DFT results

Crystal	Space group	System	expt.	Method	Remark	Result
CuIrHf	Cmcm, orthorhombic	-	-	r2SCAN	-	ΔHf -0.69 eV per atom
dipotassium tritelluride (K2Te3)	Pnma, orthorhombic	-	-	r2SCAN+rVV10	-	mass per unit volume 4.16 g/cm3; E_hull (compound itself excluded from the hull) -28 meV per atom; E_coh 2.72 eV per atom
Sr2Cu3	Cmcm	-	-	r2SCAN	-	volume per atom 24.7 Å³/atom
β-AgLi	Pm-3m, cubic	-	-	r2SCAN	-	G-modulus 13 GPa; elastic modulus 37 GPa
strontium (Sr)	Pm-3m, cubic	no spin	Sr (Fm-3m): volume 56.32 Å³/atom (diffraction)	r2SCAN	-	volume per atom 58.2 Å³/atom
gamma-tellurium(IV) oxide	-	Cl interstitial defect (Cl_{i})	-	the study of a defect (r2SCAN, against HSE06's band edges)	-	defect formation energy at mid-gap under the most favorable growth conditions 1.91 eV; interstitial E_f at EF = Eg/2 (elemental chemical potential) 0.71 eV
hexagonal GaYO3	P6_3cm, hexagonal	-	-	r2SCAN	-	volume per atom 12.3 Å³/atom
Co3PdTe8	C2/m	-	-	r2SCAN+rVV10	with most of the surface rearranged	elongation ratio of the Wulff shape 1.26; flatness of the minimum-surface-energy crystal shape 1.84; relative area of the most exposed facet family in the Wulff construction 39 %; weighted surface energy of the Wulff shape 0.51 J/m²; ΔEf (5 nm particle) -0.108 eV per atom; particle sphericity from the Wulff construction 0.82
Ga2SrGe2	P-3m1, trigonal	-	-	r2SCAN	-	magnetization M 0.00 μB/atom
As2SeS2	P2_1/c, monoclinic	-	-	r2SCAN+D4	-	bulk modulus B 18 GPa
Ba2InSbO6	Fm-3m	-	-	r2SCAN	-	surface oxygen vacancy formation energy 1.58 eV
Ce5Si3	P63/mcm	-	-	r2SCAN	-	magnetization M 0.97 μB/atom
Ti2Mn3Li4O10	P-1, triclinic	-	-	r2SCAN+U	-	volume per atom 10.1 Å³/atom
GaInCuAgTe4	I-4, tetragonal	-	-	r2SCAN	-	volume per atom 30.5 Å³/atom
MoV3O6	R32, rhombohedral	-	-	HSE06	-	theoretical energy band gap 0.65 eV
dicalcium stannate (Ca2SnO4)	Pbam, orthorhombic	Rh on the Sn site (Rh_{Sn})	-	r2SCAN, against HSE06's band edges	-	defect donor level below the conduction band edge 2.65 eV; acceptor ionization energy ΔEA from the valence band edge 2.84 eV; deepest defect level measured from the nearest band edge 1.85 eV
Na4P2Se6	Cmce, orthorhombic	-	-	HSE06	-	theoretical direct gap Eg^dir 3.00 eV; theoretical Eg (with SOC) 2.88 eV
Cu3Pm	P6_3/mmc, hexagonal	-	-	r2SCAN	-	volume per atom 17.5 Å³/atom
Rh7Nd3Sb4	C2/m, monoclinic	-	-	r2SCAN	-	bulk modulus B 133 GPa
SnZrSe3	Pnma, orthorhombic	-	band gap 1.0 eV (orthorhombic needle-like phase, single crystal, 300 K, spectroscopic ellipsometry)	HSE06+D3	-	theoretical energy band gap 0.97 eV
Bi4Te5S	R-3m, rhombohedral	-	-	r2SCAN	-	G-modulus 14 GPa; elastic modulus 33 GPa
AgPmSb2	P4/nmm, tetragonal	-	-	r2SCAN+rVV10	4f moments left out	magnetization M 0.00 μB/atom
VMgO3	P-1, triclinic	(112) facet	-	r2SCAN+U	-	energy of adsorption Ead of H bound to an anion -0.36 eV
Zr3Tm4O12	P-1, triclinic	-	-	r2SCAN+rVV10	4f moments left out	magnetization M 0.00 μB/atom
Co2CaSi2	I4/mmm, tetragonal	-	-	r2SCAN+rVV10	-	ΔHf -0.56 eV per atom
MgH2Se2O8	P2_1/c, monoclinic	(011) facet	-	r2SCAN+rVV10	about 0.6 eV more on a face of like energy	electron affinity Eea calculated with a semilocal XC functional 4.62 eV; semi-local DFT ionization potential (IP) 9.01 eV
NaB3	P4/mbm	Pd on Na's site	-	r2SCAN, against HSE06's band edges	-	defect donor level below the conduction band edge 1.37 eV; acceptor ionization energy ΔEA from the valence band edge 1.04 eV; deepest defect level measured from the nearest band edge 0.51 eV
GaRu4Mn2Ge	R-3m, rhombohedral	(11-20) facet	-	r2SCAN	on (11−20), O next to Mn, H to Mn and Ru, at a higher saddle than the lowest, with the bond at 1.36 Å	H2O dissociation TS energy (r2SCAN) 0.066 eV
Ru6HfCaB4	Pmmm, orthorhombic	-	-	r2SCAN	-	mass per unit volume 9.37 g/cm3; E_hull (compound itself excluded from the hull) 65 meV per atom; E_coh 6.33 eV per atom; N(EF) 0.58 per eV per atom
PbSnTe2	R-3m	-	-	r2SCAN+rVV10	-	mass per unit volume 7.28 g/cm3; E_hull (compound itself excluded from the hull) 5 meV per atom; E_coh 3.25 eV per atom
V3K3O8	P-3m1, trigonal	-	-	r2SCAN+rVV10	-	noncollinear (NCL) energy gain ΔE vs. the lowest collinear (CL) state 0.6 meV per magnetic atom; frozen-geometry noncollinear (NCL) energy gain 1.0 meV per magnetic atom; energy lowering from the most stable planar or collinear to a non-coplanar spin structure 0.0 meV per magnetic atom; stabilization energy of the most stable spin configuration found, collinear or not, relative to the trial's own configuration 0.6 meV per magnetic atom; angle between the nearest non-collinear spins 120 deg; net magnetic moment per magnetic atom with unconstrained spin directions 0.00 μ_B
Pt5CaAs	P4/mmm, tetragonal	-	-	r2SCAN	-	G-modulus 62 GPa; elastic modulus 167 GPa